| Crystal | Space group | Case | Theory | Remark | Result | experimental value |
|---|---|---|---|---|---|---|
| wurtzite CdTe | P63mc | +3% biaxial strain in the (0001) plane | Stillinger-Weber (force field) | - | average volume per atom 35.8 Å³/atom | unstrained CdTe (F-43m): volume = 34.01 Å³/atom (diffraction) |
| MnZn4S5 | P3m1 | -2.4% biaxial strain in the (11-20) plane | PBE | - | theoretical band gap 0.24 eV | - |
| cubic LiAg₂ intermetallic | Fd3̄m | - | MACE-MPA-0 (machine-learned potential) | - | average volume per atom 20.3 Å³/atom | - |
| monoclinic YSc₂N₃ (yttrium scandium nitride) | C2/m | - | r2SCAN | - | lattice constant a 17.07 angstrom; lattice parameter b 3.285 angstrom; lattice constant c 5.692 angstrom; D_calc 4.875 g/cc; mean nearest-neighbour (NN) spacing 2.291 angstrom; lattice parameter β (conventional cell) 109.5 ° | - |
| CoN | F-43m | -1.2% uniaxial strain along [111] | PBE | - | density of electronic states g(E) within roughly 0.2 eV on either side of the Fermi level 0.741 states/eV per atom; ⟨vF⟩ 4.884 10⁵ m/s; elastic strain energy 0.704 meV/atom; uniaxial normal stress (compression negative) -2.071 GPa | - |
| monoclinic ordered W₀.₅Mo₀.₅O₃ | P2₁/m | - | PBE | - | theoretical band gap 1.26 eV | - |
| Co | Fm-3m | - | PBEsol | - | average volume per atom 10.4 Å³/atom | volume = 11.13 Å³/atom (291 K, diffraction) |
| cubic KLaHf₂O₆ (potassium lanthanum hafnium oxide) | Fm3̄m | under 8 GPa pressure | PBEsol | - | enthalpy with the Amm2 phase taken as zero 99.78 meV/atom | - |
| tetragonal In₂GaBAs₄ | I4̄ | ε_biax = -2% in the (100) plane | PET-OMat-S (machine-learned potential) | - | average volume per atom 22.8 Å³/atom | - |
| triclinic copper(II) orthovanadate | P1̄ | - | PBE+U | - | formation energy per atom -1.67 eV/atom | - |
| monoclinic ordered Mg₀.₅Zn₀.₅Se₀.₂₅Te₀.₇₅ | Pm | ε_biax = +1% in the (001) plane | B3LYP | - | theoretical band gap 2.11 eV | - |
| tetragonal NiTi intermetallic | I4/mmm | - | PBEsol | - | D_calc 6.788 g/cc; mean nearest-neighbour (NN) spacing 2.478 angstrom; lattice constant a 6.120 angstrom; lattice constant c 11.14 angstrom; shortest Ni nearest-neighbor distance 2.421 angstrom | NiTi (austenite, Pm-3m): density = 6.45 g/cm³ (typical value for wire) |
| thortveitite-type zinc pyrovanadate | - | -3.6% [100] uniaxial strain | r2SCAN | - | lattice constant a 6.265 angstrom; lattice parameter b 8.617 angstrom; lattice constant c 5.006 angstrom; D_calc 4.345 g/cc; mean nearest-neighbour (NN) spacing 1.775 angstrom; smallest first-neighbour distance of vanadium 1.705 angstrom | - |
| Ru4GeSi3 | R3 | - | PET-OMat-S (machine-learned potential) | without LO-TO splitting | ω_max(Γ) 420 1/cm | - |
| cubic PtHgSi (platinum mercury silicide) | F4̄3m | - | r2SCAN | - | formation energy per atom 0.06 eV/atom | - |
| Mg3Zn2O5 | R-3m | at 2 GPa | LAK | - | direction-averaged hole mass mh (harmonic mean) 1.267 m_0 | - |
| monoclinic ordered Hf₀.₅Ti₀.₅NbO₄ | Pm | - | LAK | - | density of electronic states g(E) within roughly 0.4 eV on either side of the Fermi level 0.432 states/eV per atom | - |
| orthorhombic HfMoNb₂N₄ (hafnium molybdenum niobium nitride) | Pmm2 | - | PET-MAD-S 1.6 (machine-learned potential) | without LO-TO splitting | ω_max(Γ) 690 1/cm | - |
| WSiC2 | P3m1 | -1.5% uniaxial strain along [11-20] | RPBE | - | density of electronic states g(E) within roughly 0.4 eV on either side of the Fermi level 0.335 states/eV per atom | - |
| Ge2SSe | - | sheet, +4.8% biaxial strain in its plane | PBE | - | theoretical Eg (direct) 1.640 eV | - |
| monoclinic SnSi₂O₆ | C2 | at the lattice parameters of TiSi₂O₆ | HSE06 | - | theoretical Eg (direct) 5.436 eV | - |
| trigonal ordered Ga₀.₅Al₀.₅Bi | P3m1 | - | PET-OMat-S (machine-learned potential) | - | average volume per atom 33.8 Å³/atom | - |
| ZrOHCl | Pmm2 | -0.8% biaxial strain in the (001) plane | CHGNet 0.3.0 (machine-learned potential) | doubtful: it relaxed to a cell whose proportions differ from the given one's by over 8% | elastic strain energy 0.077 meV/atom; average in-plane stress (tensile positive) -0.758 GPa | - |
| Al2SeS | P-6m2 | - | LDA | - | direction-averaged hole mass mh (harmonic mean) 0.475 m_0 | - |
| hexagonal ordered Sr₀.₅Ca₀.₅O | P6̄m2 | +2% [11̄00] uniaxial strain, lateral dimensions fixed | PBE+D3 | - | direction-averaged hole mass mh (harmonic mean) 0.798 m_0; elastic strain energy 3.139 meV/atom; uniaxial normal stress (compression negative) 3.164 GPa | - |
| hexagonal Ni₆BSi₂ | P6̄2m | ε_biax = -0.5% in the (0001) plane | PBE | - | lattice constant a 6.104 angstrom; lattice constant c 2.880 angstrom; D_calc 7.492 g/cc; mean nearest-neighbour (NN) spacing 2.235 angstrom; smallest first-neighbour distance of nickel 2.074 angstrom; maximum distance from Ni to its first-shell neighbors 2.880 angstrom | unstrained Ni6BSi2 (Fe2P type, P-62m): a = 6.105, c = 2.895 Å |
| W2MoO9 | Cmmm | - | PBE | - | theoretical Eg (direct) 1.014 eV | - |
| GeSSe | - | sheet | PBE | doubtful | conduction band minimum below the vacuum level 5.54 eV | - |
| monoclinic ordered PbS₀.₅Se₀.₅ | P2/m | - | PBEsol | - | average volume per atom 27.0 Å³/atom | - |
| trigonal BaAlSiH | P3m1 | - | HSE06@PBE | - | theoretical Eg (direct) 1.695 eV | - |
| tetragonal ordered Ge₀.₂₅Si₀.₇₅ | P4̄m2 | - | PBE | - | lattice constant a 3.912 angstrom; lattice constant c 5.526 angstrom; D_calc 3.080 g/cc; mean nearest-neighbour (NN) spacing 2.386 angstrom | - |
| cubic W₃GaN (tungsten gallium nitride) | Pm3̄m | -2.4% [001] uniaxial strain | PBEsol | - | theoretical band gap 0.00 eV | - |